1. hcp palladium (space group P6₃/mmc): r²SCAN cell volume per atom 15.1 Å³ per atom [experiment: Pd (Fm-3m): volume 14.71 Å³/atom (diffraction)]